monoclinic Ba₂Cu₂O₁₃P₂Te₂ (C2/c, no. 15) by r2SCAN → phonon cutoff frequency 1112 1/cm, centroid of the phonon DOS 390 1/cm, Debye temperature from the mean phonon frequency 749 K, largest gap in the phonon spectrum 172 1/cm, zero-point energy 72.6 meV per atom, specific isochoric heat capacity c_v at T = 298 K 0.414 J/g·K
Hf(SO4)2·4H2O (Fddd) by r2SCAN+rVV10 → phonon cutoff frequency 3469 1/cm, centroid of the phonon DOS 905 1/cm, Debye temperature from the mean phonon frequency 1736 K, largest gap in the phonon spectrum 1553 1/cm, zero-point energy 168.3 meV per atom, specific isochoric heat capacity c_v at T = 298 K 0.675 J/g·K
orthorhombic BaFeN₂ (Cmce, no. 64) by r2SCAN → phonon cutoff frequency 813 1/cm, highest LO phonon frequency at Γ 813 1/cm, centroid of the phonon DOS 309 1/cm, Debye temperature from the mean phonon frequency 593 K, largest gap in the phonon spectrum 80 1/cm, zero-point energy 57.5 meV per atom
tetragonal Cr₂HoSi₂ (I4/mmm, no. 139) by r2SCAN → phonon cutoff frequency 452 1/cm, centroid of the phonon DOS 232 1/cm, Debye temperature from the mean phonon frequency 446 K, largest gap in the phonon spectrum 55 1/cm, zero-point energy 43.2 meV per atom, specific isochoric heat capacity c_v at T = 298 K 0.340 J/g·K
monoclinic silver plumbite (C2/c, no. 15) by r2SCAN → phonon cutoff frequency 539 1/cm, highest LO phonon frequency at Γ 534 1/cm, centroid of the phonon DOS 212 1/cm, Debye temperature from the mean phonon frequency 408 K, largest gap in the phonon spectrum 76 1/cm, zero-point energy 39.5 meV per atom
Bi3MnS6 (P21/m) by r2SCAN (remark: has imaginary modes; may be too low, without LO-TO splitting) → phonon cutoff frequency 375 1/cm
rhombohedral InLaOP (R-3m, no. 166) by r2SCAN → phonon cutoff frequency 521 1/cm, highest LO phonon frequency at Γ 521 1/cm, centroid of the phonon DOS 211 1/cm, Debye temperature from the mean phonon frequency 405 K, largest gap in the phonon spectrum 27 1/cm, zero-point energy 39.3 meV per atom
MnP-type nickel monosilicide (Pnma, no. 62) by r2SCAN → phonon cutoff frequency 413 1/cm, centroid of the phonon DOS 264 1/cm, Debye temperature from the mean phonon frequency 506 K, largest gap in the phonon spectrum 0 1/cm, zero-point energy 49.0 meV per atom, specific isochoric heat capacity c_v at T = 298 K 0.498 J/g·K [experimental value: Debye temperature 497 K (single crystal, calorimetric, T^3 term of the low-temperature specific heat)]
hexagonal AsCuSr (P6₃/mmc, no. 194) by r2SCAN (remark: may be too low, without LO-TO splitting) → phonon cutoff frequency 220 1/cm
tetragonal BaMn₂Sn₂ (I4/mmm, no. 139) by r2SCAN (remark: may be too low, without LO-TO splitting) → phonon cutoff frequency 189 1/cm
vacancy-ordered double perovskite cesium hexachlorotitanate by r2SCAN+rVV10 → phonon cutoff frequency 377 1/cm, highest LO phonon frequency at Γ 376 1/cm, centroid of the phonon DOS 151 1/cm, Debye temperature from the mean phonon frequency 290 K, largest gap in the phonon spectrum 57 1/cm, zero-point energy 28.1 meV per atom
monoclinic strontium metaborate (P2₁/c, no. 14) by r2SCAN → phonon cutoff frequency 1221 1/cm, highest LO phonon frequency at Γ 1221 1/cm, centroid of the phonon DOS 584 1/cm, Debye temperature from the mean phonon frequency 1121 K, largest gap in the phonon spectrum 0 1/cm, zero-point energy 108.6 meV per atom